DFT results

Experiment gives RhSn2 (I4/mcm) a volume of 19.37 Å³/atom (diffraction). We ran N12 on cubic RhSn2 intermetallic [Fm-3m, no. 225] and found that its cell volume per atom is 21.0 A^3/atom.